Calculated properties

AsCd4P2Rb in P4/mmm by r2SCAN+SOC -> formation enthalpy -0.29 eV per atom
Ca2PtH4 in I4/mmm by PBEsol -> elastic constant C33 121.9 GPa, elastic constant C44 36.53 GPa, Poisson's ratio (Hill) 0.232, longitudinal wave velocity of the polycrystalline aggregate 4.410 km/s, speed of sound (shear waves, polycrystal) 2.604 km/s, Debye temperature ΘD from the average sound velocity 378.8 K
Cu2Ga4Sc in R-3m by r2SCAN -> formation enthalpy -0.32 eV per atom
Bi2Li3Sc in P-3m1 by PET-OMat-S (machine-learned potential) -> lowest optical phonon frequency at Γ (imaginary shown as negative) 64.28 cm⁻¹
CaMgSe2 in R3m by r2SCAN -> lowest optical phonon frequency at Γ (imaginary shown as negative) 102.4 cm⁻¹, average lattice thermal conductivity at 300 K 4.072 W/m·K, lattice contribution to the thermal conductivity normal to the c axis at 300 K 3.952 W/m·K, c-axis lattice thermal conductivity at 300 K 4.311 W/m·K, orientation-averaged phonon thermal conductivity at 300 K for isotopically pure material 4.195 W/m·K
3R-TaSe2 in R3m, +1.5% shear strain between [1-100] and [11-20] by r2SCAN+D3(BJ) -> nearest-neighbor distance averaged over all atoms 2.585 Å, shortest Se–neighbor distance in the first coordination shell 2.584 Å, maximum first-shell bond length around selenium 2.599 Å
ZnAu in R-3m, 2 + 2 superlattice by PBEsol -> mean atomic volume 15.7 Å3/atom; vs lab value: ZnAu (Pm-3m): volume = 15.58 Å³/atom (diffraction)
As4Ga4HgSe in R3m by r2SCAN -> theoretical band gap 0.50 eV
As4Ca2Cs4MgZn in I-42m by PBEsol -> mean atomic volume 31.8 Å3/atom
AgCoGaSSe2 in P1 by LDA (remark: not the ground state) -> magnetization M 0.46 μB per atom
TiRu7 in Fm-3m by HSEsol -> incompressibility 342 GPa
In2OSi in I-42d by HSE06 -> formation enthalpy -0.36 eV per atom
Ba2SrF6 in Immm by HSE06+BSE -> Eb (lowest direct exciton) 1.137 eV, lowest bright exciton energy 7.668 eV, real part of the complex refractive index at 589 nm with excitonic effects 1.554
SSe7Sn3W in Pm by mTASK -> near-Fermi-level density of states (DOS, window half-width ≈ 0.4 eV) 0.170 states/eV per atom
NSc2Si2Y2 in I4/mmm by PBEsol -> intrinsic resistivity at 300 K 76.9 uOhm cm
LaCu2BiO2S2 in P4mm by r2SCAN -> elastic constant C33 110.5 GPa, elastic constant C44 26.61 GPa, Poisson's ratio (Hill) 0.320, longitudinal wave velocity of the polycrystalline aggregate 4.364 km/s, speed of sound (shear waves, polycrystal) 2.247 km/s, Debye temperature ΘD from the average sound velocity 294.2 K
BiMoN3 in Cmcm by r2SCAN -> lowest optical phonon frequency at Γ (imaginary shown as negative) 18.99 cm⁻¹
Be2P2Sr in I4/mmm by PBEsol -> average electron effective mass 0.37 m_e
RuSc2Zn2 in I4/mmm by BLYP -> formation enthalpy -0.48 eV per atom
MgTiPtCu in F-43m by HSE12s -> theoretical band gap 0.00 eV
La2Ag3AuSi4 in C222, at 4.5 GPa by HSE06 (remark: without LO-TO splitting) -> highest phonon wavenumber at q = 0 (without LO–TO splitting) 461 cm⁻¹
CaPdAg in Imma by PET-OMat-S (machine-learned potential) -> lowest optical phonon frequency at Γ (imaginary shown as negative) 60.15 cm⁻¹
CuSn4 in Ccce by vdW-DF3-opt1 -> near-Fermi-level density of states (DOS, window half-width ≈ 0.2 eV) 0.436 states/eV per atom
CaIn2O4 in Cmcm, +1.5% biaxial strain in the (100) plane by PBEsol -> mean atomic volume 12.9 Å3/atom